Simulation summary

| Formula | Symmetry | Case | Functional | Remark | Result | experimental value |
|---|---|---|---|---|---|---|
| α-Sn | Fd-3m | +0.5% biaxial strain in the (001) plane | PBEsol | - | volume 35 Å³ per atom | unstrained Sn (Fd-3m): volume 34.19 Å³/atom (diffraction) |
| W3MoS2Se6 | Pm | +4.5% uniaxial strain along [010] | optB88-vdW | - | hole mass (harmonic mean over directions) 0.802 m_e; energy relative to the unstrained cell 20.45 meV/atom; uniaxial stress, positive in tension 6.708 GPa | - |
| LaYO3 | P3m1 | - | PBE0@PBE | - | calculated band gap 6.6 eV | - |
| lithium silver tantalum oxide LiAgTa2O6 | No. 146 | - | PBEsol | - | formation energy -2.4 eV per atom | - |
| scandium indium nitride ScInN2 | No. 166 | - | PET-OMAD-S+D3(BJ) (machine-learned potential) | without LO-TO splitting | highest zone-center phonon 591 cm⁻¹ | - |
| 10H-ZnS | P63mc | -1.5% uniaxial strain along [11-20] | PBEsol | - | electron effective mass 0.17 electron masses | unstrained ZnS (phase not stated): electron mass 0.28 m_e (300 K) |
| zirconium tantalum germanide ZrTaGe2 | No. 71 | - | PBE | - | density of states within about 0.4 eV of the Fermi level 0.461 states/eV per atom | - |
| Sn3GeO8 | No. 12 | +4.5% biaxial strain in the (010) plane, other dimensions held | PBEsol | - | mean distance to the nearest neighbour 2.016 Å; shortest distance from Sn to its first shell of neighbours 2.061 Å; longest distance from Sn to its first shell of neighbours 2.194 Å | - |
| BaSrZrTiO6 | No. 25 | -0.75% uniaxial strain along [001] | PBE | - | lattice constant a 5.764 Å; lattice constant b 5.771 Å; lattice constant c 4.178 Å; density 5.497 g/cm³; mean distance to the nearest neighbour 2.129 Å; shortest distance from Ba to its first shell of neighbours 2.861 Å | - |
| Sc4TiN4P | Cm | - | PBEsol | - | formation energy -1.8 eV per atom | - |
| SiGe2N4 | No. 11 | +6.75% shear strain between [001] and [010] | PBEsol | - | electron effective mass 0.33 electron masses | - |
| intermetallic PtNi5 | No. 10 | - | MEAM (force field) | - | lowest optical phonon at the zone centre (negative if imaginary) 100.3 cm⁻¹ | - |